DD-PBE0 run on ordered ZnS0.25Se0.75 (space group P-4m2, no. 115), Cu on the Zn site (next to 4 Se), 1 out of 16 finished: theoretical largest gap near E_F = 1.722 eV, theoretical electronic gap between occupied and empty levels = 0.000 eV
DD-r²SCANH run on MoBr3 (space group Pmmn, no. 59), neutral Br vacancy defect (site 3 of 4), calculated in a cell of 32 atoms (remark: doubtful) finished: theoretical largest gap near E_F = 2.296 eV
TPSSh run on LaHBr2 (space group P6_3/mmc, no. 194), neutral O at an interstitial site, calculated in a cell of 32 atoms finished: theoretical largest gap near E_F = 4.689 eV, theoretical electronic gap between occupied and empty levels = 4.689 eV
optPBE-vdW run on ordered Mg0.25Zn0.75O (space group Cmcm, no. 63), Al on the Mg site, 1 out of 4 finished: theoretical largest gap near E_F = 1.533 eV, theoretical electronic gap between occupied and empty levels = 0.000 eV; vs experimental value: Mg0.25Zn0.75O (alloy, wurtzite, P63mc): band gap 3.8 eV (film, 300 K, optical absorption)
HSE06 run on Ti3Sr2BaO9 (space group P-3m1, no. 164), Zr on the Ti site (site 1 of 2), 1 out of 6 finished: theoretical largest gap near E_F = 3.398 eV, theoretical electronic gap between occupied and empty levels = 3.398 eV
r²SCAN+rVV10 run on Zn3BPO7 (space group Cm, no. 8), Fe on the Zn site (site 1 of 3), 1 out of 12 (remark: doubtful) finished: theoretical largest gap near E_F = 1.562 eV
LDA run on CrSc2SbO8 (space group Cmmm, no. 65), neutral Sc vacancy defect, calculated in a cell of 24 atoms finished: theoretical largest gap near E_F = 0.615 eV, theoretical electronic gap between occupied and empty levels = 0.000 eV
DD-r²SCANH run on 3R delafossite CuYO2, Si on the O site, 1 out of 14 finished: theoretical largest gap near E_F = 2.462 eV, theoretical electronic gap between occupied and empty levels = 2.462 eV, total magnetic moment per cell = 2 μB, highest spin moment of any atom = 0.395 μB; vs experimental value: undoped CuYO2 (phase not stated): optical gap 3.5 eV
HISS run on CdCu2SiSe4 (space group Pmn2_1, no. 31), Ta on the Cd site, 1 out of 4 finished: theoretical largest gap near E_F = 0.934 eV, theoretical electronic gap between occupied and empty levels = 0.575 eV, total magnetic moment per cell = 1 μB, highest spin moment of any atom = 0.704 μB
HSE06 run on BiTeO4 (space group P1, no. 1), Sb on the Bi site (site 3 of 3), 1 out of 8 finished: theoretical largest gap near E_F = 3.383 eV, theoretical electronic gap between occupied and empty levels = 3.383 eV
LDA run on SrSiO3 (space group Pm-3m) finished: theoretical largest gap near E_F = 2.864 eV, theoretical electronic gap between occupied and empty levels = 2.864 eV
HSE06 run on hexagonal GaS, Re on the S site, 1 out of 16 finished: theoretical largest gap near E_F = 1.245 eV, theoretical electronic gap between occupied and empty levels = 1.245 eV, total magnetic moment per cell = 3 μB, highest spin moment of any atom = 2.365 μB; vs experimental value: undoped GaS (P63/mmc): band gap 2.55 eV (derivative of transmittance and reflectance spectra)
TPSSh run on CuC2N3 (space group Cmcm, no. 63) finished: theoretical largest gap near E_F = 2.983 eV, theoretical electronic gap between occupied and empty levels = 2.983 eV
evGW@r²SCAN run on cubic Y2O3 (space group Ia-3, no. 206) finished: theoretical largest gap near E_F = 6.043 eV, theoretical electronic gap between occupied and empty levels = 6.043 eV; vs experimental value: band gap 5.6 eV (approximate value)
LDA+U run on wurtz-stannite ZnCu2SiS4 finished: theoretical largest gap near E_F = 1.637 eV, theoretical electronic gap between occupied and empty levels = 1.637 eV; vs experimental value: band gap 2.94 eV (orthorhombic, wurtzite-derived)
HSE06 run on Mo2Zn3O9 (space group P2_1/m, no. 11), Ti on the Zn site (site 2 of 3), 1 out of 6 finished: theoretical largest gap near E_F = 2.701 eV, theoretical electronic gap between occupied and empty levels = 0.288 eV, total magnetic moment per cell = 2 μB, highest spin moment of any atom = 0.800 μB
HSE06 run on YBiO3 (space group C2/c), Ge substituting for Bi, 1 in 8 finished: theoretical largest gap near E_F = 2.069 eV, theoretical electronic gap between occupied and empty levels = 2.069 eV, total magnetic moment per cell = 1 μB, highest spin moment of any atom = 0.148 μB; vs experimental value: YBiO3 (defective fluorite-type cubic, Fm-3m): smallest direct gap 3.6 eV (film, spectroscopic ellipsometry and optical transmission)
HSE06 run on Cr2ScRbO8 (space group C2/m, no. 12), F on the O site (site 1 of 3), 1 out of 24 (remark: doubtful) finished: theoretical largest gap near E_F = 2.599 eV
optPBE-vdW run on Zn2HgCdSe4 (space group Pmm2, no. 25), In on the Hg site, 1 out of 4 finished: theoretical largest gap near E_F = 0.295 eV, theoretical electronic gap between occupied and empty levels = 0.000 eV
DD-r²SCANH run on Al6GaP3As4 (space group Imm2, no. 44), neutral Ga on the As site (site 4 of 4), calculated in a cell of 28 atoms (remark: doubtful: a hybrid seldom loses a moment, so this one has probably kept a false state from its start) finished: theoretical largest gap near E_F = 0.702 eV, theoretical electronic gap between occupied and empty levels = 0.000 eV, total magnetic moment per cell = 0.000 μB, highest spin moment of any atom = 0.000 μB
r2SCAN run on YSI, Se on the S site in a sheet, 1 out of 12 finished: theoretical largest gap near E_F = 3.219 eV, theoretical electronic gap between occupied and empty levels = 3.219 eV
DD-PBE0 run on ordered Mg0.5Hg0.5S (space group R-3m, no. 166) finished: theoretical largest gap near E_F = 2.608 eV, theoretical electronic gap between occupied and empty levels = 2.608 eV
HLE17 run on AlInPAs (space group P-4m2, no. 115), Cd on the Al site, 25% Cd-doped finished: theoretical largest gap near E_F = 1.091 eV, theoretical electronic gap between occupied and empty levels = 0.000 eV
HSE06 run on LaCN2F (space group Cmcm, no. 63), As on the N site, 1 out of 20 finished: theoretical largest gap near E_F = 3.180 eV, theoretical electronic gap between occupied and empty levels = 3.180 eV